Computed values

| Formula | Symmetry | System | measured | Functional | Remark | Result |
|---|---|---|---|---|---|---|
| rhodium metal | - | - | C44 = 184.1 GPa (single crystal, 300 K), Poisson's ratio = 0.27, longitudinal speed of sound = 6.19 km/s (fcc, 293 K), transverse speed of sound = 3470 m/s, or 3.47 km/s, Debye temperature = 528.6 K (polycrystal, calorimetric, adiabatic calorimetry at 1.4-4.2 K) | DFT (PBE) | - | elastic stiffness coefficient c44 186.4 GPa; VRH Poisson's ratio 0.251; longitudinal wave speed cL in a polycrystal 6.173 km s⁻¹; transverse elastic wave velocity in the polycrystal 3.560 km s⁻¹; θD from elastic constants 488.6 K |
| tetranickel nitride | R-3m | - | - | SevenNet-0 (machine-learned potential) | - | enthalpy of formation 0.2 eV atom⁻¹ |
| CsKPtCl3Br3 | R3m | - | - | PET-MAD-S 1.6 (machine-learned potential) | without LO-TO splitting | highest Γ-point phonon frequency 311 1/cm |
| monoclinic hafnia | P21/c | under biaxial strain of -1% in the (100) plane | - | LDA (VWN) | - | electron band mass 1.48 m0 |
| TiSnTe | P3m1 | - | - | MACE-MPA-0 (machine-learned potential) | - | volume per atom 24 A^3/atom |
| Ti3Sb | Pm-3n | - | a = 5.217 Å (A15) | DFT (PBE) | - | lattice parameter along the a axis 5.217 Å; mass per unit volume 6.205 g/cm^3; average nearest-neighbor distance ⟨dNN⟩ 2.686 Å; minimum first-shell coordination distance d_min of Sb 2.917 Å; longest Sb–X distance (X = first-shell neighbor) 2.917 Å |
| ZnSnCd2O4 | I4mm | - | - | rev-vdW-DF2 | - | mass per unit volume 6.340 g/cm^3; average nearest-neighbor distance ⟨dNN⟩ 2.195 Å; lattice parameter along the a axis 4.110 Å; c-axis lattice parameter 14.67 Å; average distance from the Cd site to its 4 nearest neighbors 2.235 Å |
| Nb4AsP3 | C2 | - | - | r2SCAN meta-GGA | - | minimum first-shell coordination distance d_min of Nb 2.530 Å; longest Nb–X distance (X = first-shell neighbor) 2.593 Å |
| In2GaAlS6 | R3 | - | - | DFT (PBE) | - | calculated band gap 1.0 eV |
| potassium tetrafluorocuprate(II) | C2/m | with the lattice vectors of K2AgF4 | - | optB88-vdW | - | magnetic moment 0.1 μ_B/atom |
| lanthanum scandate | P63/mmc | +3% [0001] uniaxial strain | unstrained LaScO3 (Pnma): band gap = 6.0 eV (onset of optical conductivity) | GW (G0W0@PBE) | - | calculated Eg^dir 5.260 eV |
| scheelite-type YVO4 | I41/a | - | YVO4 (I41/amd): volume = 13.28 Å³/atom (diffraction) | DFT (PBEsol) | - | volume per atom 12 A^3/atom |